{"compound": "ordered Hg₀.₂₅Zn₀.₇₅S", "space_group": "Pm", "system": "at 1.5 GPa", "method": "DFT-PBEsol", "remark": "doubtful", "relative permittivity ε_r (electronic contribution, averaged over directions)": 6.853, "orientationally averaged refractive index in the long-wavelength limit": 2.618}
{"compound": "rutile tin dioxide", "space_group": "P4₂/mnm", "method": "DFT-PBE", "remark": "doubtful", "relative permittivity ε_r (electronic contribution, averaged over directions)": 4.564, "orientationally averaged refractive index in the long-wavelength limit": 2.136, "experimental value": "electronic permittivity 3.92 (rutile, low temperature), refractive index 2 (mean index)"}
{"compound": "zinc-blende ZnS", "space_group": "F-43m", "system": "at 4 GPa", "method": "DFT-PBE", "relative permittivity ε_r (electronic contribution, averaged over directions)": 5.893, "experimental value": "ZnS (cubic, F-43m) at ambient pressure: electronic permittivity 5.13"}
{"compound": "zinc-blende AlAs", "space_group": "F-43m", "method": "DFT-PBEsol", "relative permittivity ε_r (electronic contribution, averaged over directions)": 9.547, "experimental value": "electronic permittivity 8.16"}
{"compound": "ordered Ge₁.₅Si₁.₅N₄", "space_group": "P-6", "method": "DFT (r2SCAN)", "relative permittivity ε_r (electronic contribution, averaged over directions)": 4.449, "orientationally averaged refractive index in the long-wavelength limit": 2.109, "optical birefringence (extraordinary minus ordinary)": 0.021}
{"compound": "AgHF2", "space_group": "R-3m", "method": "DFT-PBE", "relative permittivity ε_r (electronic contribution, averaged over directions)": 2.437}
{"compound": "willemite-II Si3N4", "space_group": "I-43d", "system": "-1.5% biaxial strain in the (001) plane, other dimensions held", "method": "DFT (r2SCAN)", "relative permittivity ε_r (electronic contribution, averaged over directions)": 4.345, "experimental value": "unstrained Si3N4 (amorphous): electronic permittivity 4.2"}
{"compound": "cubic perovskite potassium magnesium fluoride", "method": "DFT-PBE", "relative permittivity ε_r (electronic contribution, averaged over directions)": 2.101, "orientationally averaged refractive index in the long-wavelength limit": 1.450, "optical birefringence (extraordinary minus ordinary)": 0.000, "experimental value": "electronic permittivity 1.85 (single crystal, infrared reflectivity at room temperature), refractive index 1.404 (powder, at 589 nm, grain immersion)"}
{"compound": "Cd₂ZnS₂Se", "space_group": "P3m1", "method": "DFT-PBE", "remark": "doubtful", "relative permittivity ε_r (electronic contribution, averaged over directions)": 6.704, "orientationally averaged refractive index in the long-wavelength limit": 2.589}
{"compound": "titanium orthosilicate (TiSiO₄)", "space_group": "Cmmm", "system": "+1.6% uniaxial strain along [100]", "method": "DFT-PBE", "remark": "doubtful", "relative permittivity ε_r (electronic contribution, averaged over directions)": 5.772}
{"compound": "monoclinic sodium hydroxide", "system": "-1% biaxial strain in the (001) plane", "method": "PBE+D4", "relative permittivity ε_r (electronic contribution, averaged over directions)": 2.395, "orientationally averaged refractive index in the long-wavelength limit": 1.548, "experimental value": "unstrained NaOH (orthorhombic, Cmcm): refractive index 1.457 (at 589 nm, least principal value)"}
{"compound": "B4 magnesium oxide", "system": "+5.4% shear strain between [1-100] and [0001]", "method": "PBE+D3(BJ)-ATM", "relative permittivity ε_r (electronic contribution, averaged over directions)": 3.037, "orientationally averaged refractive index in the long-wavelength limit": 1.743, "experimental value": "unstrained MgO (Fm-3m): electronic permittivity 2.95 (square of refractive index); unstrained MgO (periclase, Fm-3m): refractive index 1.735 (at 589 nm)"}